Calculated properties

formula	space group	system	experiment	method	remark	static dielectric constant
calcite CaCO3	R-3c	at 4 GPa	CaCO3 (calcite, R-3c) at ambient pressure: static permittivity = 8 (typical rounded value, at MHz to GHz)	PBEsol	-	10.6
zinc-blende BN	-	-	static permittivity = 7.1 (zincblende)	AM05	-	6.9
CuSbOS	R3m, no. 160	P = 4 GPa	-	PBE	-	22.7
wurtzite AlSb	P63mc	+1% biaxial strain in the (11-20) plane	unstrained AlSb (F-43m): static permittivity = 12.04	PBE	doubtful	13.3
perovskite BaZrS3	Pnma, no. 62	(100) plane strained biaxially by +3%	unstrained BaZrS3 (distorted perovskite (GdFeO3 type), Pnma): static permittivity = 80 (single crystal, impedance spectroscopy)	PBEsol	doubtful	38.9
wurtzite LiF	-	-	LiF (cubic, Fm-3m): static permittivity = 9	PBE	-	4.6
Ge5SiN8	F-43m, no. 216	-	-	PBE	-	16.4
GaAlAs2	P3m1, no. 156	-	-	PBEsol	doubtful	13.7
MgCd2Te3	P3m1, no. 156	+2% biaxial strain in (0001), no Poisson relaxation	-	PBEsol	doubtful	11.1
KNa2AsO4	I-42m	-	-	PBEsol	-	7.3
YSi2TaO8	I-4m2, no. 119	shear strain of +3% between the [001] and [110] directions	-	PBEsol	-	12.6
AlTaO4	Cmmm, no. 65	-	-	PBE	doubtful	50.6